DFT results

According to HSE06 hybrid DFT, orthorhombic Li2MgSiS4 in No. 62 has a magnetic moment of 0.00 Bohr magnetons per atom.
At the HSE06+D3 level, rhombohedral InGa3O6 in No. 160 shows a magnetic moment of 0.00 Bohr magnetons per atom.
At the r2SCAN+U level, Y2V2Si3O12 in I41/acd shows a magnetic moment of 0.00 Bohr magnetons per atom.
According to DFT (PBEsol), Fe3Sn2Ge in P6/mmm has a magnetic moment of 0.00 Bohr magnetons per atom.
According to r2SCAN meta-GGA, tetragonal K6Li4Ba5Mg5H30 in No. 82 has a magnetic moment of 0.00 Bohr magnetons per atom.
At the r2SCAN meta-GGA level, tetragonal YbCo2Si2 in No. 139 (remark: the magnetic order is undecided) shows a magnetic moment of 0.07 Bohr magnetons per atom. Experimentally, YbCo2Si2 (I4/mmm) has a saturation moment per atom of 0.28 μB (in a saturating field, along a, 0.05 K, Faraday magnetometry).
At the DFT (PBEsol) level, NaHf2Nb2Ge2O in P4/nmm shows a magnetic moment of 0.00 Bohr magnetons per atom.
At the r2SCAN meta-GGA level, rhombohedral Ba3Pd7B2 in No. 166 shows a magnetic moment of 0.00 Bohr magnetons per atom.
At the r2SCAN meta-GGA level, Ba4TaN4 in C2/c (remark: the magnetic order is undecided) shows a magnetic moment of 0.11 Bohr magnetons per atom.
According to r2SCAN+U, orthorhombic Li4Fe3CrO8 in No. 21 (remark: the magnetic order is undecided) has a magnetic moment of 0.12 Bohr magnetons per atom.
According to r2SCAN meta-GGA, monoclinic Na3LiNiSn4O12 in No. 10 has a magnetic moment of 0.00 Bohr magnetons per atom.
According to HSE06 hybrid DFT, MnP-type tungsten phosphide has a magnetic moment of 0.00 Bohr magnetons per atom.
At the r2SCAN meta-GGA level, tetragonal V2W15In2 in No. 123 shows a magnetic moment of 0.00 Bohr magnetons per atom.
At the r2SCAN meta-GGA level, monoclinic SrFe7Sc15InS32 in No. 8 shows a magnetic moment of 0.07 Bohr magnetons per atom.
At the r2SCAN meta-GGA level, Mo5Ga in P-3m1 shows a magnetic moment of 0.00 Bohr magnetons per atom.
At the r2SCAN meta-GGA level, orthorhombic TmAlO3 (remark: 4f moments left out) shows a magnetic moment of 0.00 Bohr magnetons per atom.
According to r2SCAN+rVV10, rhombohedral Sn7As18 in No. 166 has a magnetic moment of 0.00 Bohr magnetons per atom.
At the r2SCAN+U level, tetragonal CaY2Co2Si3O12 in No. 142 (remark: the magnetic order is undecided) shows a magnetic moment of 0.00 Bohr magnetons per atom.
According to r2SCAN meta-GGA, orthorhombic In4Ga2O9 in No. 63 has a magnetic moment of 0.00 Bohr magnetons per atom.
At the r2SCAN+rVV10 level, KGa3F8 in P4/nmm shows a magnetic moment of 0.00 Bohr magnetons per atom.
According to r2SCAN meta-GGA, jeppeite (potassium hexatitanate) has a magnetic moment of 0.00 Bohr magnetons per atom.
At the r2SCAN meta-GGA level, triclinic La4Ta11VO36 in No. 1 shows a magnetic moment of 0.00 Bohr magnetons per atom.
At the r2SCAN+U+rVV10 level, tetragonal FeMoO4Cl in No. 129 shows a magnetic moment of 0.00 Bohr magnetons per atom.
According to r2SCAN+rVV10, wurtzite-stannite Ag2HgSnS4 has a magnetic moment of 0.00 Bohr magnetons per atom.